compound; symmetry; experiment; functional; cell volume per atom [A^3/atom]
Rh7Bi4S4; C2/m; -; r2SCAN; 19.2
GaAlO3; R32; -; HSE06; 9.0
BaFe2N2; Ibam; -; PBEsol; 16.1
YPd2Be3; Pmmm; -; PBEsol; 13.5
AgS; R3m; -; r2SCAN; 24.7
Mg2AsI; P-3m1; -; r2SCAN+rVV10; 26.1
Al(SO4)(OH); C2/c; -; r2SCAN+rVV10; 9.5
Hg2NbOF5; P1; -; r2SCAN+D4; 16.9
NbSe2I2; C2/m; -; r2SCAN+rVV10; 30.3
Zr11NbSbTe3; P1; -; r2SCAN; 22.7
Sr2Sb; I4/mmm; volume 36.29 Å³/atom (diffraction); r2SCAN; 37.8
1T-Nb2CS2; -; volume 15.82 Å³/atom (diffraction); r2SCAN+D3; 15.9